Simulation summary

FeSi-type RuSi [No. 198]
functional: PW91
volume: 13 Å³/atom

ordered Sn0.625Ge0.375O [No. 8]
functional: DFT (LDA)
m_e*: 0.36 m0

GeSi6C [No. 1], at the lattice parameters of SnSi6C
functional: vdW-DF-cx
electronic density of states near the Fermi level (within about 0.2 eV): 0.082 states/eV per atom

AlB3N3As [P3m1]
functional: DFT (LDA)
volume: 9 Å³/atom

BiSb7Te12 [No. 160], +2% equibiaxial strain in (0001), other strain components zero
functional: PBE+D3
E(ε) − E(0): 7.709 meV atom⁻¹
average of the two in-plane principal stresses (tension taken as positive): 1.784 GPa

Li2TiWF12 [No. 166]
functional: PBE+D3(BJ)
calculated direct gap E_g,dir: 2.618 eV

Ga2AlSb3 [P3m1]
functional: DFT-PBE
VRH shear modulus G: 28.37 GPa
Young's modulus (Voigt–Reuss–Hill average): 70.48 GPa
C11: 87.64 GPa
C12: 26.96 GPa
C13: 21.91 GPa
C33: 93.52 GPa

YScB2O6 [R-3], +3% biaxial strain in the (0001) plane
functional: DFT-r2SCAN
hole eff. mass (directional harmonic avg.): 1.809 m0
E(ε) − E(0): 17.21 meV atom⁻¹
average of the two in-plane principal stresses (tension taken as positive): 8.840 GPa

SiO2 [No. 141]
functional: PBE0
calculated direct gap E_g,dir: 9.688 eV
observed: SiO2 (P42/mnm): optical gap 8.75 eV (single crystal, 290 K, optical absorption threshold)

ordered Ga0.6Al0.4As [No. 160]
functional: SevenNet-0 (machine-learned potential)
volume: 24 Å³/atom

BaSrTi2O6 [No. 38], -0.5% isotropic strain within the (010) plane
functional: rev-vdW-DF2
m_e*: 0.61 m0

Mg2HgZnSe4 [No. 99]
functional: MACE-MPA-0 (machine-learned potential)
remark: doubtful: it relaxed to a cell whose proportions differ from the given one's by over 8%
formation energy from the elements: -0.7 eV/atom

ordered Hf0.75Zr0.25O2 [No. 25], -1.2% isotropic strain within the (100) plane
functional: DFT-PBE
E(ε) − E(0): 3.014 meV atom⁻¹
average of the two in-plane principal stresses (tension taken as positive): -3.395 GPa

ordered Ga0.75Al0.25As [No. 156], pressurized to 4 GPa
functional: DFT-PBE
hole eff. mass (directional harmonic avg.): 0.140 m0

Ga4TeSe2S [No. 8], -2.4% isotropic strain within the (001) plane
functional: HSE06@PBE
calculated direct gap E_g,dir: 1.257 eV

Fe2IrNi5 [No. 139], pressurized to 16 GPa
functional: DFT-PBE
spin polarization near the Fermi level: -33.44 %
largest on-site spin moment: 2.823 μ_B